Simulation summary

LaAg2Sn2 (I4/mmm, tetragonal) by GGA-PBEsol (remark: without LO-TO splitting) → top zone-centre optical mode 199 cm-1
LaAu2Pt3 (Cmmm, orthorhombic) by MACE-MPA-0 (machine-learned potential) (remark: without LO-TO splitting) → top zone-centre optical mode 189 cm-1
Ag3As (Pmmn, orthorhombic) by GGA-PBEsol (remark: without LO-TO splitting) → top zone-centre optical mode 161 cm-1
SrCu2Te2 (I4/mmm, tetragonal), +2.4% axial strain along [100] at fixed cross-section by rev-vdW-DF2 (remark: without LO-TO splitting) → top zone-centre optical mode 134 cm-1
Mg3BN3 (P4/mmm, tetragonal) by PET-OMat-S (machine-learned potential) (remark: without LO-TO splitting) → top zone-centre optical mode 1721 cm-1
ScGa4AlP6 (P3m1) by HISS (remark: without LO-TO splitting) → top zone-centre optical mode 471 cm-1
Cu2ZnBr4 (P-42m, tetragonal), under 1.5 GPa pressure by PBEsol+D3(BJ)-ATM (remark: without LO-TO splitting) → top zone-centre optical mode 228 cm-1
Ga6AsP2Sb3 (C2/m, monoclinic), fixed In6AsP2Sb3 cell by PET-OMAD-S (machine-learned potential) (remark: without LO-TO splitting) → top zone-centre optical mode 208 cm-1
ordered In0.5Ga0.5P0.5As0.5 (Pm, monoclinic) by GGA-PBEsol (remark: without LO-TO splitting) → top zone-centre optical mode 324 cm-1
CaNiSn (P4/nmm, tetragonal) by HSE (remark: without LO-TO splitting) → top zone-centre optical mode 199 cm-1
Au3NbSe2Te2 (Cmm2, orthorhombic), fixed Ag3NbSe2Te2 cell by HSE (remark: without LO-TO splitting) → top zone-centre optical mode 284 cm-1
CsRb2InCl6 (R3, rhombohedral) by PET-OMat-S (machine-learned potential) (remark: without LO-TO splitting) → top zone-centre optical mode 248 cm-1
ordered Ge0.25Si0.75 (P-3m1, trigonal) by GGA-PBEsol (remark: without LO-TO splitting) → top zone-centre optical mode 491 cm-1 [experiment: Ge0.25Si0.75 (diamond-type random alloy, Fd-3m): highest zone-centre phonon 502 cm⁻¹ (film, 300 K, Raman scattering)]
TaMo7 (P4/mmm, tetragonal) by r²SCAN (remark: without LO-TO splitting) → top zone-centre optical mode 264 cm-1
Lu3C (Immm, orthorhombic) by r²SCAN (remark: without LO-TO splitting) → top zone-centre optical mode 404 cm-1
AgTlTe (Cmcm, orthorhombic) by GGA-PBEsol (remark: without LO-TO splitting) → top zone-centre optical mode 114 cm-1
ScTiP2 (R-3m), at 15 GPa by HSE (remark: without LO-TO splitting) → top zone-centre optical mode 445 cm-1
AgCuCdSiSe4 (I-4, tetragonal) by HSE (remark: without LO-TO splitting) → top zone-centre optical mode 416 cm-1
RuSn2 (I4/mcm, tetragonal) by GGA-PBEsol (remark: without LO-TO splitting) → top zone-centre optical mode 235 cm-1
Ti3V3C2N4 (P3m1, trigonal) by GGA-PBEsol (remark: without LO-TO splitting) → top zone-centre optical mode 705 cm-1
NiPt5Cu4Ga2 (C2/m, monoclinic), under 12 GPa pressure by GGA-PBEsol (remark: without LO-TO splitting) → top zone-centre optical mode 272 cm-1
Mn2CoPt9 (P-3m1, trigonal) by PET-OMat-S (machine-learned potential) (remark: not the ground state; without LO-TO splitting) → top zone-centre optical mode 200 cm-1
Ca3Sc4O9 (R3, rhombohedral), fixed Sr3Sc4O9 cell by r²SCAN (remark: without LO-TO splitting) → top zone-centre optical mode 673 cm-1
C (R-3m, rhombohedral) by rVV10 (remark: doubtful: the k-mesh, or the interpolation on it, may be too coarse; without LO-TO splitting) → top zone-centre optical mode 1563 cm-1 [experiment: C (diamond, Fd-3m): highest zone-centre phonon 1332 cm⁻¹ (single crystal, T2g, Raman)]
FeNi3Al4 (P4/mmm, tetragonal), +2.4% biaxial (100) strain at constant perpendicular cell length by EAM (force field) (remark: without LO-TO splitting) → top zone-centre optical mode 258 cm-1
ordered CdS0.5Se0.25Te0.25 (P3m1, trigonal) by BEEF-vdW (remark: without LO-TO splitting) → top zone-centre optical mode 269 cm-1
KNbO3 (Amm2, orthorhombic), applied [001]–[100] shear of +3.38% by r2SCAN+D3(BJ)-ATM (remark: without LO-TO splitting) → top zone-centre optical mode 609 cm-1 [experiment: unstrained KNbO3 (orthorhombic perovskite, Amm2): highest zone-centre phonon 602 cm⁻¹ (ceramic, 300 K, Raman scattering)]
Ba2MgTe2I2 (I4/mmm, tetragonal) by r²SCAN (remark: without LO-TO splitting) → top zone-centre optical mode 249 cm-1
CdTlAs3O6 (R3, rhombohedral) by SevenNet-0 (machine-learned potential) (remark: without LO-TO splitting) → top zone-centre optical mode 774 cm-1
TaBTe (R-3m) by rVV10 (remark: without LO-TO splitting) → top zone-centre optical mode 556 cm-1
ordered AlAs0.4Sb0.6 (I-4m2, tetragonal) by PET-OMAD-S (machine-learned potential) (remark: without LO-TO splitting) → top zone-centre optical mode 348 cm-1
Sc3GeS2 (P-3m1, trigonal) by GGA-PBEsol (remark: without LO-TO splitting) → top zone-centre optical mode 322 cm-1